Computed values

Compound & Symmetry & Case & Theory & Remark & Result & expt. \\
\hline
SrGd2B2N4 & #71 & - & DFT (r2SCAN) & - & highest magnetic moment on any atom 6.89 μB; spontaneous magnetization 0.00 T; unsigned degree of spin polarisation at EF 0.0 %; E(lowest non-FM order) − E(FM) -5 meV per magnetic atom & - \\
AuCrS4 & P2/m & - & hybrid DFT (HSE06) & - & calculated direct band gap 1.35 eV & - \\
chromium sulfur bromide & #59 & - & hybrid DFT (HSE06) & - & calculated bandgap 1.8 eV & band gap 1.5 eV (single crystal, direct, approximate value) \\
Pb2TiO4 & #44 & - & vdW-DF-cx & - & magnetic moment per atom 0.0 μ_B/atom & - \\
Nb5Te4 & #87 & - & DFT (r2SCAN) & - & magnetic moment per atom 0.0 μ_B/atom & - \\
columbite titania & - & - & DFT (r2SCAN) & - & mean atomic volume 10 Å³ per atom & TiO2 (P42/mnm): volume 10.41 Å³/atom (diffraction) \\
Li2AgIn & #216 & - & DFT (r2SCAN) & - & formation energy per atom -0.3 eV atom⁻¹ & - \\
RaBrF & #129 & - & hybrid DFT (HSE06) & - & calculated bandgap 6.0 eV & - \\
Nb6SnSb & #200 & - & DFT (r2SCAN) & - & mean atomic volume 19 Å³ per atom & - \\
SrMg2In2N4 & #8 & - & DFT (r2SCAN) & without LO-TO splitting & maximum zone-center phonon frequency (no LO-TO splitting) 672 cm-1 & - \\
Li2PtSb & F-43m & wavelength: 800, thickness: 10 & DFT-PBEsol & - & color coordinate a* 7; colour coordinate b* -18; CIELAB chroma 20; solar absorptance αs (flat surface) 41 %; visible light transmittance of a film 10 nm thick 70 %; width of the energy window where the principal components of Re ε differ in sign 0.00 eV & - \\
BaCa2H6 & #189 & - & DFT (r2SCAN) & - & crystallographic density Dx 2.93 g/cc; formation energy with respect to competing phases 52 meV per atom; cohesive energy 2.86 eV atom⁻¹ & - \\
rucklidgeite (PbBi2Te4) & - & - & derived from perturbation theory for the dielectric response (r²SCAN) & - & refractive index for light polarised along the slowest principal axis 5.20; average Bi BEC 6.26 e & - \\
inverse spinel magnesium gallate & #74 & - & DFT (r2SCAN) & - & crystallographic density Dx 5.35 g/cc; formation energy with respect to competing phases 6 meV per atom; cohesive energy 5.07 eV atom⁻¹ & MgGa2O4 (spinel, Fd-3m): density 5.298 g/cm³ (X-ray density) \\
HfTaMo & #107 & - & DFT-PBEsol & - & electron-phonon-coupling-weighted log-average phonon energy 11.8 meV; clean-limit London penetration depth 52 nm; superconducting coherence length in the clean limit 39 nm; superconducting gap variation over the Fermi surface 65 %; λ × mean-squared phonon energy 208 meV²; pair-breaking current density in the absence of defects 94 MA/cm² & - \\
LiSn2As3O12 & #35 & - & r²SCAN+rVV10 & - & mean atomic volume 10 Å³ per atom & - \\